GaAl3PAs3 in Pm by GFN1-xTB (tight binding) → cell volume per atom 22.0 Å³ per atom
tetragonal GaN5O14 in I-4, No. 82, +3% equibiaxial strain in (001) by r²SCAN+D3(BJ) → cell volume per atom 12.6 Å³ per atom; vs measured: unstrained GaN5O14 (C2): volume 12.78 Å³/atom (173 K, diffraction)
FeIr2Sn3 in Cmmm by GGA-PBEsol → cell volume per atom 18.8 Å³ per atom
zinc-blende MgSe in F-43m by rSCAN → cell volume per atom 26.1 Å³ per atom
tetragonal HfFe4Si2 in P42/mnm, No. 136 by GGA-PBE → cell volume per atom 12.5 Å³ per atom
NiAs-type PtBi in P63/mmc, at 1.5 GPa by GGA-PBEsol → cell volume per atom 22.4 Å³ per atom; vs measured: PtBi (P63/mmc) at ambient pressure: volume 22.13 Å³/atom (diffraction)
trigonal ordered W0.5Mo0.5SSe in P3m1, No. 156, +1% equibiaxial strain in (0001) by GFN1-xTB (tight binding) → cell volume per atom 18.5 Å³ per atom
orthorhombic ordered Ta0.5Nb0.5O2 in Pmmm, No. 47, under 3 GPa by MACE-MPA-0 (machine-learned potential) → cell volume per atom 12.0 Å³ per atom